[optB88-vdW] Ag2TeI4 (I4/m): calculated E_g^dir = 1.339 eV
[DFT-r2SCAN] Mg2Cd3SSe4 (R3m), -1.5% biaxial strain in the (0001) plane: calculated E_g^dir = 1.568 eV
[DFT-HSE06] KAsTe₂ (R3m): calculated E_g^dir = 1.690 eV
[N12-SX] Al₅N₂P₃ (R3m): calculated E_g^dir = 0.946 eV
[evGW0@PBEsol] delafossite silver aluminate (R3̄m): calculated E_g^dir = 3.707 eV
[DD-r²SCANH] InAl₅PAs₅ (Pmm2), pressure: 2 GPa: calculated E_g^dir = 2.193 eV
[r²SCAN+D3(BJ)] SnPtS₂Se₂ (C2/m), uniaxial [001] strain of -0.8%: calculated E_g^dir = 1.261 eV
[DFT-HSE06] fergusonite lutetium niobate (C2/c): calculated E_g^dir = 5.322 eV
[DFT-HSE06] orthorhombic lanthanum yttrium oxide, pressure: 3 GPa: calculated E_g^dir = 6.365 eV
[revPBE0] magnesium gallium selenide (MgGa₂Se₄) (P4̄2m), same cell size and shape as MgAl₂Se₄: calculated E_g^dir = 3.023 eV [observed: unstrained MgGa2Se4 (defect chalcopyrite-like, tetragonal, I-4): band gap 2.96 eV (powder, 300 K, UV-Vis-NIR diffuse reflectance)]
[vdW-DF3-opt2] LaScO3 (P63/mmc): calculated E_g^dir = 3.348 eV [observed: LaScO3 (Pnma): band gap 6.0 eV (onset of optical conductivity)]
[LAK] CdZnS2 (I-42d): calculated E_g^dir = 2.399 eV
[HISS] RbMg4SbBi2 (P4/mmm): calculated E_g^dir = 1.518 eV
[DSH] Al₂S₂IBr (Cm), +3.6% shear deformation between [010] and [100]: calculated E_g^dir = 4.035 eV
[TM] MgMoN2 (P63/mmc), at 3 GPa: calculated E_g^dir = 1.685 eV
[DFT-HSE06] ZnS (R3m), +4.5% biaxial strain in the (0001) plane: calculated E_g^dir = 2.838 eV, strain-induced change in total energy = 35.85 meV atom⁻¹, mean in-plane stress σ_∥ (positive = tensile) = 5.989 GPa [observed: unstrained ZnS (cubic, F-43m): band gap 3.67 eV (298 K)]